DFT results

Formula, Space group, Case, Functional, Remark, Result, measured
ordered Hf0.5Zr0.5Si (010), #26, d_slab = 10.5 Å, PBEsol, -, surface energy σ 2.53 J m-2, -
Cs12O2Br5Cl3, R32, -, r2SCAN, -, average electron effective mass 0.40 mₑ, -
6R-plumbous iodide, #166, "two-dimensional structure, 1L nanosheet", revPBE+D3(BJ), -, E_vac − E_CBM 3.52 eV, -
Ba1 O6 Pb1 Ti2, #25, "O-site N (site 4 of 4), 16.7% N substitution", PBEsol, -, length of lattice vector a 3.908 Å; cell length b 7.948 Å; cell length c 4.144 Å; mean distance between the dopant and its 2 nearest neighbours 2.030 Å; volumetric strain based on volume per atom 1.860 %, -
ScInSiGeO7, P1, -, PBE, -, V/N 12.6 A^3/atom, -
1T-cobalt ditelluride, -, "two-dimensional structure, 4-layer slab", rev-vdW-DF2, -, density of states within about 0.2 eV of the Fermi energy 0.551 states/eV per atom, -
Ga3 In1 S3 Se1, #156, "neutral antisite In on the Ga sublattice (site 1 of 3), 32-atom supercell", PBE+D3(BJ), -, average displacement of first-nearest-neighbor atoms away from the defect site 0.120 Å; maximum change in position of a host atom 0.233 Å, -
O8 Sn1 Ti2 Zr1, #82, -, rigid-ion Morse (force field), -, B_0 173 GPa, -
GeSi2O6, C2, "Al substituting for Si, 25% Al", r2SCAN, -, total spin magnetic moment of the cell 1 μ_B; largest on-site spin moment 0.232 μ_B, -
BiVC2, P63mc, "sheet, 1 layer", PBE+D3(BJ), -, mean nearest-neighbor separation 2.027 Å; distance between the outermost atomic planes 3.448 Å; length of lattice vector a 3.348 Å, -
In3PAs2, Imm2, "(100) surface, 8.5 Å film", PBEsol, -, mean nearest-neighbor separation 2.557 Å; slab thickness between the outermost nuclei 7.011 Å; shortest interatomic distance 2.517 Å, -
beta-trisilicon tetranitride, #176, "neutral Si interstitial, 28-atom supercell", optB86b-vdW, -, calculated largest E_g near the Fermi energy 1.855 eV; calculated ε(lowest unoccupied) − ε(highest occupied) 1.028 eV, undoped Si3N4 (amorphous): band gap = 5.0 eV (298 K)
ordered Mg0.5Zn0.5Se (11-20), #156, d_slab = 4.1 Å, HSE06@PBE, -, calculated band gap 3.67 eV, -
CsCl-type iron monoaluminide, -, "neutral Al vacancy, 32-atom supercell", PBE, -, density of states within about 0.4 eV of the Fermi energy 0.912 states/eV per atom; spin polarisation of the electronic states near the Fermi level -33.74 %; total spin magnetic moment of the cell 12.36 μ_B; largest on-site spin moment 1.738 μ_B, -
As4 Ga1 In4 N1, #44, -, PBEsol, -, length of lattice vector a 4.066 Å; cell length b 4.122 Å; cell length c 28.67 Å; density ρ 5.826 g/cc; mean nearest-neighbor separation 2.467 Å; average nearest-neighbor distance around N (CN = 4) 2.235 Å, -
Al1 Ga1 O3, #155, "Ga-site Pb, 1/8 substitution", PBEsol, -, total spin magnetic moment of the cell 0.926 μ_B; largest on-site spin moment 0.130 μ_B, -
ZrS2, P63mc, "sheet, 2 layers", r2SCAN+rVV10, -, IP 6.69 eV, "ZrS2 (P-3m1): ionisation energy = 6.9 eV (single crystal, (001) face, photoemission threshold)"
As1 Ga2 In1 Li2, #156, -, PBEsol, -, density of states within about 0.4 eV of the Fermi energy 0.260 states/eV per atom, -
N6 Sc5 Y1 (010), #65, d_slab = 6.8 Å, PBEsol, -, E_vac − E_CBM 3.65 eV, -
Co1 Cu1 Ni1 (11-20), #156, d_slab = 6.2 Å, PBEsol, -, mean nearest-neighbor separation 2.370 Å; slab thickness between the outermost nuclei 4.933 Å; shortest interatomic distance 2.305 Å, -
marcasite FeS2, Pnnm, "Sb substituting for S, 1 in 16", vdW-DF, -, total spin magnetic moment of the cell 0.998 μ_B; largest on-site spin moment 0.260 μ_B, -
tetragonal chalcocite (dicopper sulfide), -, "(001) surface plane, d_slab = 7.8 Å", r2SCAN, -, E_vac − E_CBM 3.48 eV, Cu2S (phase not stated): electron affinity = 4.3 eV
Al3 Co1 Rh2, #164, -, PBE, -, density ρ 7.393 g/cc; mean nearest-neighbor separation 2.530 Å; length of lattice vector a 4.178 Å; cell length c 5.136 Å; average nearest-neighbor distance around Co (CN = 8) 2.552 Å; average nearest-neighbor distance around Rh (CN = 8) 2.567 Å, -
Mo2 S2 Se1 Te1, #156, "neutral Te interstitial, 24-atom supercell", rev-vdW-DF2, "doubtful: the cells may differ in a second way, such as a distortion that only some of them made, so their differences needn't come from the stated change", maximum change in position of a host atom 2.845 Å, -
hexagonal yttrium sesquioxide, #164, "O-site N (6-fold site), 16.7% N substitution", PBE, -, total spin magnetic moment of the cell 1 μ_B; largest on-site spin moment 0.516 μ_B, -
Co1 P1 W1 (010), #62, d_slab = 5.6 Å, PBEsol, -, WF 4.95 eV, -
Ca3 I3 P1, #221, "neutral I vacancy, 28-atom supercell", HSE06, doubtful, calculated largest E_g near the Fermi energy 1.125 eV, -
Pb6 S5 Se1, #164, -, PBEsol, -, formation energy from the elements -0.55 eV atom⁻¹, -
PdAu, -, "(11-20) film, about 7 Å thick ({110} on the underlying cubic axes), with Ag for the outermost Pd", PBE, -, density of states within about 0.2 eV of the Fermi energy 0.387 states/eV per atom, -
SiSe2, Ibam, "neutral Se vacancy, 48-atom cell, Si-rich", r2SCAN+D3(BJ), doubtful: it includes the strain energy of another functional's geometry, energy of formation 1.59 eV, -
Lu8Te, P-62m, -, r2SCAN, -, length of lattice vector a 8.950 Å; cell length c 3.690 Å; density ρ 9.907 g/cc; mean nearest-neighbor separation 3.209 Å; average nearest-neighbor distance around Lu (CN = 11) 3.439 Å, "a = 9, c = 3.687 Å (diffraction)"
NiFe, R-3m, "(11-20) surface, 6.2 Å film", PBEsol, -, mean nearest-neighbor separation 2.401 Å; slab thickness between the outermost nuclei 4.896 Å; shortest interatomic distance 2.356 Å, -